Simulation summary

When monoclinic Zn2Si2PSb2As (C2, #5) is calculated with hybrid DFT (HSE06), the mean atomic volume is 23.7 Å³ per atom.

We ran DFT-PBEsol on Zr4Ti2BSb2 (Amm2) (+1% biaxial strain in the (100) plane) and found that its mean atomic volume is 18.9 Å³ per atom.

When tetragonal Mg5Zr3 (I4/mmm, #139) is calculated with hybrid DFT (HSE06), the mean atomic volume is 22.1 Å³ per atom.

When gamma-MnS (P = 1 GPa) is calculated with mBEEF (remark: not the ground state), the mean atomic volume is 22.3 Å³ per atom. When MnS (F-43m) at ambient pressure is measured, the volume is 21.95 Å³/atom (diffraction).

We ran DFT (r2SCAN) on orthorhombic AuRhGeS4 (Imma, #74) and found that its mean atomic volume is 18.5 Å³ per atom.

We ran DFT (r2SCAN) on ScIn2Al2N5 (R3m) and found that its mean atomic volume is 13.3 Å³ per atom.

When tetragonal Fe4Pt4Ni (I4/mmm, #139) is calculated with DFT-PBEsol, the mean atomic volume is 13.1 Å³ per atom.

When monoclinic CoGeF4 (C2/c, #15) (P = 3 GPa) is calculated with hybrid DFT (HSE06), the mean atomic volume is 12.6 Å³ per atom.

We ran DFT-PBEsol on monoclinic OsRuRh8 (P2/m, #10) and found that its mean atomic volume is 13.5 Å³ per atom.

When La2PdGa3 (Fmmm) is calculated with PET-OMat-S (machine-learned potential), the mean atomic volume is 23.7 Å³ per atom.

When MgCdHg2Se4 (Pmm2) is calculated with DFT-PBEsol, the mean atomic volume is 28.1 Å³ per atom.

We ran r2SCAN+rVV10 on C10H8I2N2Ni (C2/c) and found that its mean atomic volume is 12.1 Å³ per atom.

When triclinic Ag3Ga2AlSeS5 (P1, #1) is calculated with hybrid DFT (HSE06), the mean atomic volume is 22.1 Å³ per atom.

When Zr2Ta2NbCo (C2/m) is calculated with DFT (r2SCAN), the mean atomic volume is 18.6 Å³ per atom.

We ran rVV10 on triclinic C10H6Cl2AuI4N2 (P-1, #2) (biaxial ε∥ = -2%, (001) plane) and found that its mean atomic volume is 17.4 Å³ per atom.

We ran DFT (r2SCAN) on monoclinic Cu8AgAu (P2/m, #10) and found that its mean atomic volume is 12.9 Å³ per atom.